Simulation summary

Calculations on GeHgLi2Se4 (space group No. 121) with r²SCAN with spin-orbit coupling yield a r2SCAN VBM valley splitting of 0.000 meV. With HSE, we obtain for ClGeI2Tl (space group No. 6) a computed smallest valence-to-conduction band separation at the same k-point of 2.48 eV. With HSE, we obtain for monoclinic N3Na a computed energy gap of 5.35 eV. With r²SCAN+D3, we obtain for Cl6PtSr (space group No. 166) a ρ of 4.01 g cm⁻³ and an energy relative to competing phases of 65 meV atom⁻¹. Calculations on Ca3GeTe4 (space group No. 160) with rev-vdW-DF2 yield a magnetic moment per atom of 0.00 μ_B/atom. Calculations on CaBe2Ge2-type Ir2LaSi2 with r²SCAN yield a volume per atom of 17.6 A^3/atom. In the lab, Ir2LaSi2 (I4/mmm) shows a volume of 17.18 Å³/atom (diffraction). With r²SCAN, we obtain for Al3Sc5 (space group No. 193) a magnetic moment per atom of 0.00 μ_B/atom. With r²SCAN, we obtain for Na12Sn2Te3 (space group P-3m1) a volume per atom of 31.7 A^3/atom. Calculations on corundum-type O3Ti2 with r²SCAN+rVV10 yield a ρ of 4.66 g cm⁻³, an energy relative to competing phases of 19 meV atom⁻¹, a cohesive energy per atom of 6.90 eV per atom and a density of states at the Fermi level of 0.22 per eV per atom. When O3Ti2 (R-3c) is measured, the density is 4.56 g/cm³ and the cohesive energy is 6.7 eV per atom (heat of atomization of crystalline solid). With GGA-PBEsol, we obtain for B4W2Zr (space group No. 71) (wavelength: 633, thickness: 10) a color coordinate b* of 5, a C* value in CIELAB colour space of 5, a fraction of incident solar radiation absorbed by a flat surface of 37 %, a luminous transmittance in daylight (10 nm film) of 20 %, a photon-energy span of the hyperbolic band of 0.00 eV and a polarised reflectance contrast ΔR at 633 nm of 3 points. With r²SCAN with spin-orbit coupling, we obtain for AlAs4CuSi2 (space group No. 82) a Δ_SO (r2SCAN+SOC) of 0.180 eV, a r2SCAN spin splitting at the valence band maximum of 2 meV, a r2SCAN Rashba coefficient α_R at the valence band maximum of 0.14 eV Å, a fraction of the valence-band-edge spin texture along a single axis (r2SCAN) of 50 % and a r2SCAN overall share of valence-band-edge spins along a single axis of 50 %. With r²SCAN, we obtain for Ir3Li (space group No. 194) a highest magnetic moment on any atom of 0.38 Bohr magnetons, a saturation magnetization of 0.26 T, an absolute value of the spin polarization at E_F of 31 % and an energy by which FM order is favored over the best competing order of 4 meV per magnetic atom. With Boltzmann equation in PET-MAD, on a structure that the potential relaxed and DFT didn't, we obtain for IrLiS2 (space group No. 164) (temperature: 300) an isotropic average of the lattice thermal conductivity κ_l at 300 K from MLP-based BTE calculations of 12.70 W/(m·K), a largest principal value of the lattice thermal conductivity tensor at 300 K (machine learning interatomic potential, phonon BTE) of 17.72 W/(m·K), a lowest directional lattice thermal conductivity at 300 K from the Boltzmann transport equation with a machine-learning interatomic potential of 2.68 W/(m·K), a κ_L anisotropy (max/min) at 300 K from the phonon BTE with an ML potential of 6.62, a directionally averaged lattice thermal conductivity κ_L of the isotopically pure crystal at 300 K from the phonon BTE with an ML potential of 12.86 W/(m·K) and a mean ratio of phonon linewidth to phonon frequency at 300 K from the Boltzmann equation with MLIP force constants of 1.4 %. With r²SCAN, we obtain for NbPbS2 (space group No. 187) a volume per atom of 22.1 A^3/atom. Calculations on Br5Li4ScSe (space group No. 12) with r²SCAN, of the electrons alone, at long wavelengths yield an optical index n of 1.997 and a Δn of 0.241. With GGA-PBEsol, we obtain for BCaHRu (space group No. 129) a line resistivity at 8 nm linewidth and 300 K (square cross-section) of 60.1 uOhm cm. With r²SCAN, of the electrons alone, at long wavelengths, we obtain for Cu2Se3Si (space group No. 9) a Δn of 0.213 and an optical index n of 3.200. Calculations on AlCl3F6 (space group No. 148) with vdW-DF3-opt2 yield a magnetic moment per atom of 0.00 μ_B/atom. Calculations on CCdN2 (space group No. 166) with r²SCAN+rVV10 yield a static dielectric constant κ of 10.6. Calculations on Rb2MoO4 (space group C2/m) with HSE yield a computed smallest valence-to-conduction band separation at the same k-point of 6.10 eV. Calculations on GeP2 (space group No. 121) with r²SCAN+rVV10 yield a hole effective mass in the heaviest direction of 0.57 m0, an energy separation to the next band at the valence band maximum of 0.63 eV, a minimum energy separation to the next conduction band for states near the CBM of 0.61 eV, a smallest separation ΔE_min to the next band for near-edge hole states of 0.37 eV and a limited density-of-states mass m_de for electrons of 1.02 m0. With r²SCAN, we obtain for GeN3Ta (space group No. 12) a computed energy gap of 1.03 eV. Calculations on Hf3Zr3ReBi2 (space group Amm2) with r²SCAN yield a magnetic moment per atom of 0.00 μ_B/atom. Calculations on TcTi4 (space group No. 59) with r²SCAN yield a ρ of 5.88 g cm⁻³, an energy relative to competing phases of 11 meV atom⁻¹, a cohesive energy per atom of 5.25 eV per atom and a density of states at the Fermi level of 1.07 per eV per atom. Calculations on Hg2Nb2O7 pyrochlore with r²SCAN yield a magnetic moment per atom of 0.00 μ_B/atom. With r²SCAN, of the electrons alone, at long wavelengths, we obtain for AlBe7F30K8Li5 (space group No. 25) a Δn of 0.001 and an optical index n of 1.301. Calculations on GaH4Li (space group No. 13) with r²SCAN+rVV10 yield a volume per atom of 10.8 A^3/atom. With HSE, we obtain for O12Rb2TeW3 (space group No. 159) a computed energy gap of 4.12 eV. Calculations on AsLi2Pd (space group No. 216) with r²SCAN yield an E_form of -0.68 eV per atom. With r²SCAN, we obtain for AlPdTh (space group No. 189) a magnetic moment per atom of 0.00 μ_B/atom. With r²SCAN+rVV10, we obtain for GeO2 (space group No. 40) a magnetic moment per atom of 0.00 μ_B/atom. Calculations on PrHF2 (space group I4/mmm) with r²SCAN yield an E_form of -3.02 eV per atom.